Crystal  Symmetry  System  Functional  Remark  Result  measured
HfSi2O6  C222, No. 21  -1% uniaxial strain along [010]  DFT-PBE  -  atomic volume 17.2 A^3/atom  -
NbTi5  Pmmm, No. 47  -2.4% biaxial strain in the (010) plane  optB88-vdW  doubtful  ΔE vs. the undeformed cell 1.984 meV/atom  -
MgCdZn2Te4  Pm  -  DFT-PBEsol  -  D_calc 5.242 g/cm³; mean nearest-neighbour (NN) spacing 2.672 Å; lattice parameter a 7.231 Å; cell parameter along the b axis 4.407 Å; lattice constant c 7.733 Å; cell angle beta (conventional cell) 90.06 degrees  -
WMnSb2  P-3m1, No. 164  at 1.5 GPa  LAK  -  calculated band gap 0.00 eV  -
Pt2CrB3  Amm2, No. 38  on the lattice of CrNi2B3  WC  -  density of states within about 0.4 eV of the Fermi energy 0.442 states/eV per atom  -
MoWSTe3  P3m1, No. 156  +1.2% shear strain between [11-20] and [0001]  rVV10  without LO-TO splitting  highest phonon wavenumber at q = 0 (without LO–TO splitting) 360 cm-1  -
PdPtS4  -  sheet, +3% biaxial strain in its plane  rev-vdW-DF2  -  calculated direct band gap 1.039 eV  -
NiLiO2  C2/m, No. 12  +4.5% biaxial strain in the (100) plane  DFT-PBEsol  doubtful  density of states within about 0.2 eV of the Fermi energy 0.589 states/eV per atom; ΔE vs. the undeformed cell 20.46 meV/atom  -
ZrFe2BaO6  R3, No. 146  -  rigid-ion Morse (force field)  without LO-TO splitting  highest phonon wavenumber at q = 0 (without LO–TO splitting) 810 cm-1  -
SnSiO4  Cmmm, No. 65  -0.5% biaxial strain in the (010) plane  DFT-PBEsol  -  lattice parameter a 6.244 Å; cell parameter along the b axis 6.444 Å; lattice constant c 2.942 Å; D_calc 5.914 g/cm³; mean nearest-neighbour (NN) spacing 1.831 Å; smallest first-neighbour distance of oxygen 1.752 Å  -
Bi2Te3  R-3m, No. 166  -0.8% biaxial strain in the (0001) plane  r2SCAN+D3(BJ)-ATM+SOC  -  atomic volume 34.7 A^3/atom  unstrained Bi2Te3 (R-3m): volume 33.95 Å³/atom (diffraction)
Ru  Fm-3m, No. 225  -  DFT-r2SCAN  -  bulk modulus K 333 GPa  Ru (P63/mmc): bulk modulus 320.8 GPa (300 K)
SnCdO2  P2_1/m, No. 11  at 8 GPa  PBE0@PBE  -  calculated band gap 1.28 eV  -
Zn6MgO7  C2/m, No. 12  -  DFT-PBE  doubtful: it includes the strain energy of another functional's geometry  formation enthalpy -1.46 eV per atom  -
Zr2CN  Pmmn, No. 59  -  DFT-PBEsol  doubtful: the k-mesh, or the interpolation on it, may be too coarse  density of states within about 0.2 eV of the Fermi energy 0.220 states/eV per atom  -
triclinic NiBiO3  -  -  PBE+U  -  lattice parameter a 5.457 Å; cell parameter along the b axis 5.726 Å; lattice constant c 7.855 Å  a = 5.385, b = 5.65, c = 7.708 Å (300 K, synchrotron X-ray powder diffraction, on the paper's own axes)